Calculated properties

compound, symmetry, case, theory, cell volume per atom [Å^3/atom], expt.
cubic CaSiO3 perovskite, Pm-3m, at 9 GPa, DFT-PBEsol, 8.8, CaSiO3 (P-1) at ambient pressure: volume 12.56 Å³/atom (diffraction)
Ca2FeP2Ru3Si2, C2, -, PET-OMat-S (machine-learned potential), 16.2, -
CoMn2Ni, Cmmm, -, PET-OMat-S (machine-learned potential), 10.6, -
LuMg3N3O3Y2, C2/m, -, DFT-HSE06, 12.4, -